crystal & symmetry & system & method & result & lab value \\
\hline
CaRu$_{4}$Sn$_{6}$ & I$\bar{4}$2m, No. 121 & (0 0 1) slab, film thickness 4.9 Å & DFT-HSE06 & work function 4.49 eV & - \\
YCuP & P6$_{3}$/mmc, No. 194 & neutral Y interstitial ($\mathrm{Y_{i}}$), 24-atom host supercell & DFT-HSE06 & density of states within about 0.4 eV of the Fermi level 0.253 states/eV per atom & - \\
rock-salt GaTe & - & (0 0 1) slab, film thickness 11.6 Å & DFT-HSE06 & calculated band gap 0.00 eV & bulk GaTe (monoclinic layered, C2/m): band gap 1.66 eV (photoluminescence) \\
Sn$_{2}$Ge$_{4}$SeTe$_{5}$ & P3m1, No. 156 & Sb incorporated on the Sn sublattice ($\mathrm{Sb_{Sn}}$) (3-fold site), on 1 of 6 sublattice sites & DFT-PBEsol & calculated gap between filled and empty levels 0.000 eV & - \\
Nb$_{4}$AuSiC$_{2}$ & P$\bar{6}$m2, No. 187 & neutral C vacancy defect ($\mathrm{Vac_{C}}$), 32-atom host supercell & DFT-r2SCAN & mean outward shift of the defect site's first shell of neighbours 0.001 Å; largest shift of a host atom 0.049 Å & - \\
Ta$_{5}$Mo$_{4}$ & I4/mmm, No. 139 & (1 1 0) slab, film thickness 6.8 Å & DFT-HSE06 & calculated band gap 0.00 eV & - \\
Fe8Pt & I4/mmm & - & vdW-DF2 & magnetic moment 2.08 μB per atom & - \\
AsNbO$_{4}$ & P$\bar{1}$, No. 2 & - & HSE06+D3 & calculated smallest direct gap 4.195 eV & - \\